{"formula": "K2NaH2Cl", "sg": "P4/mmm", "xc": "DFT-r2SCAN", "r2SCAN gap without the coupling [eV]": 2.95}
{"formula": "C12H12N2OS", "sg": "P21", "xc": "DFT-r2SCAN", "r2SCAN gap without the coupling [eV]": 3.32}
{"formula": "MgHg2S3", "sg": "Imm2", "xc": "DFT-r2SCAN", "r2SCAN gap without the coupling [eV]": 0.97}
{"formula": "BaGeMoO6", "sg": "P312", "xc": "DFT-r2SCAN", "r2SCAN gap without the coupling [eV]": 2.05}
{"formula": "IO2", "sg": "P21/c", "xc": "DFT-r2SCAN", "r2SCAN gap without the coupling [eV]": 1.80}
{"formula": "IrSF", "sg": "R3m", "xc": "DFT-r2SCAN", "r2SCAN gap without the coupling [eV]": 1.49}
{"formula": "LaWBO6", "sg": "P21", "xc": "DFT-r2SCAN", "r2SCAN gap without the coupling [eV]": 4.42}
{"formula": "BaMgAsH", "sg": "P3m1", "xc": "DFT-r2SCAN", "r2SCAN gap without the coupling [eV]": 2.22}
{"formula": "HgRe2O8", "sg": "P-3", "xc": "DFT-r2SCAN", "r2SCAN gap without the coupling [eV]": 3.37}
{"formula": "ZnInF5", "sg": "C2/c", "xc": "DFT-r2SCAN", "r2SCAN gap without the coupling [eV]": 4.02}
{"formula": "NaTlW2O8", "sg": "P2/c", "xc": "DFT-r2SCAN", "r2SCAN gap without the coupling [eV]": 2.91}
{"formula": "K2ZnGeO4", "sg": "Pca21", "xc": "DFT-r2SCAN", "r2SCAN gap without the coupling [eV]": 3.63}
{"formula": "RbTlHfS3", "sg": "P21/m", "xc": "DFT-r2SCAN", "r2SCAN gap without the coupling [eV]": 1.57}
{"formula": "C7H3NF2", "sg": "P-1", "xc": "DFT-r2SCAN", "r2SCAN gap without the coupling [eV]": 3.70}
{"formula": "C10H12N2O11S2U", "sg": "P-1", "xc": "DFT-r2SCAN", "r2SCAN gap without the coupling [eV]": 2.47}
{"formula": "WMoSe2S2", "sg": "P3m1", "xc": "DFT-r2SCAN", "r2SCAN gap without the coupling [eV]": 0.58, "experimental value": "WMoSe2S2 (alloy, P63/mmc): optical gap = 1.74 eV (nanostructure, UV-Vis absorbance)"}